1. ZrPd2Sb (P6_3/mmc, no. 194): AM05 cell volume per atom 18 Å³/atom
2. CsCl-type CoSi, spins alternating (111) planes: MN15-L N(E) within ~0.4 eV of EF 0.862 states/eV per atom, largest atomic spin magnetic moment 0.009 μB
3. Mn4CoAl5 (P4/mmm, no. 123), +0.5% biaxial strain in the (001) plane: DFT-r2SCAN magnetic moment per atom 1.0 μB/atom
4. HfGeO4 (P-4m2, no. 115): DFT-PBEsol calculated E_gap 1.1 eV
5. In3GaAl3P7 (R3m, no. 160): DFT-HSE06 calculated minimum direct band gap 2.032 eV
6. ordered Mg0.25Hg0.75S (R3m, no. 160): AM05 cell volume per atom 25 Å³/atom
7. scheelite-type ScVO4 (I41/a), -0.8% uniaxial strain along [110]: DFT-r2SCAN cell volume per atom 10 Å³/atom; vs lab value: unstrained ScVO4 (I41/amd): volume = 11.72 Å³/atom (diffraction)
8. Bi4S3Te3 (R3m): rev-vdW-DF2 cell volume per atom 30 Å³/atom
9. B2PN (I-42d, no. 122): DFT-HSE06 D_calc 3.264 g/cc, mean nearest-neighbour (NN) spacing 1.704 Å, lattice constant a 4.098 Å, cell length c 8.070 Å, ⟨d⟩ from the N site to its 4 NNs 1.631 Å
10. VIr2 (Cmcm, no. 63): DFT (LDA) calculated E_gap 0.0 eV
11. Ag2CoNiAl4 (P4mm, no. 99): PET-OMat-S (machine-learned potential) cell volume per atom 14 Å³/atom
12. Ag2SiTe3 (Imm2), +1.5% uniaxial strain along [100]: DFT-r2SCAN maximum first-shell Te–neighbour separation r_max 2.801 Å
13. ZrNiAuSi2 (I-4m2, no. 119): SevenNet-0 (machine-learned potential) (remark: without LO-TO splitting) highest phonon wavenumber at q = 0 (without LO–TO splitting) 542 cm⁻¹
14. ordered Ba0.5Sr0.5In2O4 (Pm, no. 6), at 8 GPa: DFT-r2SCAN maximum first-shell O–neighbour separation r_max 2.264 Å, ΔV/V0 -5.989 %
15. Ba2AsTaO6 (Fm-3m, no. 225): v2-sregTM reflectivity R(λ = 589 nm) 20.61 %, refractive index n (λ = 589 nm) 2.663, extinction coefficient at 589 nm 0.000, refractive index n (λ = 193 nm) 1.752, extinction coefficient at 193 nm 1.488
16. Ba2ZrPdO6 (Fm-3m, no. 225): DFT (LDA) calculated minimum direct band gap 1.226 eV
17. CaLaNi4Ge4 (P4/mmm, no. 123): MACE-MPA-0 (machine-learned potential) formation energy -0.6 eV atom⁻¹
18. VGaF3 (Pm-3m), +2% biaxial strain in the (001) plane, other dimensions held: SevenNet-0 (machine-learned potential) energy relative to the unstrained structure 5.979 meV/atom, direction-averaged in-plane stress σip (positive for tension) 3.086 GPa
19. TaSi2 (Cmcm, no. 63): HSE12s+SOC N(E) within ~0.2 eV of EF 0.333 states/eV per atom
20. CoWAs2 (P63/mmc): SOGGA11 (remark: without LO-TO splitting) highest phonon wavenumber at q = 0 (without LO–TO splitting) 251 cm⁻¹
21. C2H4Sb4 (Cc, no. 9): HSE06+D3(BJ) cell volume per atom 18 Å³/atom
22. TiMo3W2PtCu (Pm, no. 6): EAM (force field) B0 239 GPa
23. Pt2Al3 (P-3m1, no. 164), +2.25% shear strain between [0001] and [1-100]: DFT-r2SCAN mean nearest-neighbour (NN) spacing 2.510 Å, distance from platinum to the closest atom in its first coordination shell 2.494 Å, maximum first-shell Pt–neighbour separation r_max 2.989 Å
24. Ca4Sb2S (I4/mmm): DFT-HSE06 formation energy -1.4 eV atom⁻¹
25. ordered Ga0.375Al0.625P0.125As0.875 (Pm, no. 6), on the lattice of In3Al5PAs7: DFT-r2SCAN directionally averaged hole effective mass (harmonic mean) 0.186 m0, median energy of optical transitions 4.369 eV
26. ordered Al0.75Ga0.25PS3Se (P1, no. 1): DFT-r2SCAN lattice constant a 8.027 Å, lattice parameter b 8.849 Å, cell length c 9.925 Å, D_calc 2.841 g/cc, mean nearest-neighbour (NN) spacing 2.115 Å, distance from aluminum to the closest atom in its first coordination shell 2.272 Å
27. InGeP (P6_3mc, no. 186), -4.5% biaxial strain in the (11-20) plane: DFT-HSE06 N(E) within ~0.2 eV of EF 0.271 states/eV per atom
28. Fe2Ni5Pd5 (Pmmm, no. 47), Pmmm order with 33% unlike pairs: DFT-PBEsol cell volume per atom 12 Å³/atom
29. SiSb4Se7 (P-3m1, no. 164): r2SCANh (remark: doubtful) calculated minimum direct band gap 0.440 eV
30. PbCd2ZnSe4 (P1, no. 1): DFT-r2SCAN directionally averaged hole effective mass (harmonic mean) 0.726 m0
31. BeFeSi (I4mm, no. 107): SevenNet-l3i5+D3(BJ) (machine-learned potential) formation energy -0.4 eV atom⁻¹
32. BaAu (Pnma, no. 62), +1.5% uniaxial strain along [010], other dimensions held: DFT (LDA) N(E) within ~0.2 eV of EF 0.616 states/eV per atom, energy relative to the unstrained structure 1.550 meV/atom, longitudinal stress in uniaxial tension (+) or compression (−) 1.073 GPa